Formula, Symmetry, experimental value, Theory, Atomic volume [Å³/atom]
Hf₂Ir₂Co₂SnAl, P4̄m2, -, PET-OMat-S (machine-learned potential), 16
Ti₄CoHg₃, P4/mmm, -, DFT-HSE06, 17
HgCoC₄N₄Se₄, I4̄, "volume = 21.00 Å³/atom (213 K, diffraction)", DFT-HSE06, 25
ZnGa₂Se₄, Fd3̄m, -, PET-OMat-S (machine-learned potential), 23